DFT results

| compound | space group | theory | bulk modulus [GPa] | experiment |
|---|---|---|---|---|
| ordered Hg0.5Cd0.5SnP2 | I-4 | r2SCAN+rVV10 | 68 | - |
| ThRu4As10P2 | C2/m | r²SCAN | 145 | - |
| AlSbSiB3N3Te | P3 | r2SCAN+rVV10 | 59 | - |
| rhenium silver boride Re2AgB3 | P-3m1 | r2SCAN+rVV10 | 246 | - |
| zirconium beryllium boride Zr3BeB5 | P-62m | r²SCAN | 220 | - |
| intermetallic Pd5Au2In2 | Cmcm | r²SCAN | 157 | - |
| intermetallic NiBe3 | Pm-3m | r²SCAN | 159 | - |
| Rb2Mo3O9(SeO3) | P31c | r²SCAN | 45 | - |
| ordered GeTe0.25Se0.75 | R3m | r2SCAN+rVV10 | 37 | GeTe0.25Se0.75 (alloy, P63mc): bulk modulus 20 GPa (synchrotron powder XRD in a diamond anvil cell) |
| La3InPo6 | Cmc2_1 | r²SCAN | 33 | - |
| LiBeP | F-43m | r2SCAN+rVV10 | 80 | - |
| InAlP2 | I212121 | r²SCAN | 79 | - |
| AgMg2InS4 | Cm | r²SCAN | 55 | - |
| barium iridium boride BaIr4B4 | P4_2/n | r²SCAN | 219 | - |
| intermetallic MnIn | P4/mmm | r²SCAN | 75 | - |
| zirconium titanium tantalum oxide Zr3Ti2TaO | Fd-3m | r²SCAN | 141 | - |
| CoBO3 | Ama2 | r²SCAN | 155 | - |
| protactinium cadmium carbide Pa2CdC | P6_3/mmc | GGA-PBEsol | 86 | - |
| Ba3Pb2Be4Ti4O17 | C2 | r²SCAN | 121 | - |
| strontium gold germanide Sr2AuGe3 | P6/mmm | r²SCAN | 58 | - |
| HoCr6Ge4C | R-3m | r²SCAN | 98 | - |
| LiYVWO6 | P2_1 | r2SCAN+U | 142 | - |
| lutetium cobalt silicide LuCo2Si2 | I4/mmm | r²SCAN | 167 | - |
| Lu2Sc4SiS5 | Cmcm | r²SCAN | 97 | - |